Simulation summary

tetragonal SnHf₃O₈ (#121) by HSE => calculated smallest direct gap 5.507 eV
cubic Be₄Se₃S (#215), -2% (111) biaxial strain by HSE06@PBE => calculated smallest direct gap 3.288 eV
rhombohedral Zn₂SSe (#160) by DFT-LDA => calculated smallest direct gap 1.302 eV
orthorhombic GeSiO₄ (#31), applied [001]–[100] shear of +3% by DFT-LDA => calculated smallest direct gap 2.941 eV
tetragonal Zr₂PbBaO₆ (#107), +1.6% (001) biaxial strain by GGA-PBE => calculated smallest direct gap 3.271 eV
β-tridymite silica (#194), +1.6% uniaxial deformation along [0001], cell otherwise fixed by HSE06@PBE => calculated smallest direct gap 7.067 eV [lab value: unstrained SiO2 (P42/mnm): optical gap = 8.75 eV (single crystal, 290 K, optical absorption threshold)]
trigonal Al₂GaYN₄ (#156) by HSEsol => calculated smallest direct gap 3.469 eV
bütschliite CaK₂C₂O₆, +3% (0001) biaxial strain by r²SCAN => calculated smallest direct gap 4.931 eV
tetragonal TiSnPb₂O₆ (#123) by PBEsol+U => calculated smallest direct gap 1.875 eV
orthorhombic Pb₄SSe₃ (#44) by DFT-LDA => calculated smallest direct gap 0.917 eV
orthorhombic Cu₂CsBr₃ (#63), pressurized to 1 GPa by GLLB-SC => calculated smallest direct gap 3.608 eV [lab value: Cu2CsBr3 (Cmcm) at ambient pressure: optical gap = 3.89 eV (powder, photoluminescence excitation peak at room temperature)]
orthorhombic ZrHfGe₂Se₈ (#21), pressurized to 1 GPa by GGA-PBEsol (remark: doubtful: the gap is so narrow that the bands may be crossed or inverted) => calculated smallest direct gap 0.127 eV
monoclinic cesium hydrogen sulfate, -1.6% axial strain in the [100] direction by GGA-PBEsol => calculated smallest direct gap 5.698 eV
cubic lithium oxide (#224) by HSEsol => calculated smallest direct gap 4.678 eV
monoclinic Ge₃Si₃N₈ (#6), -1% axial strain in the [001] direction by GGA-PBEsol => calculated smallest direct gap 3.253 eV
anatase TiO2 (I41/amd), +1% biaxial strain in the (001) plane by GGA-PBEsol => calculated smallest direct gap 2.357 eV [lab value: unstrained TiO2 (anatase, I41/amd): smallest direct gap = 3.98 eV (experiment quoted from earlier work)]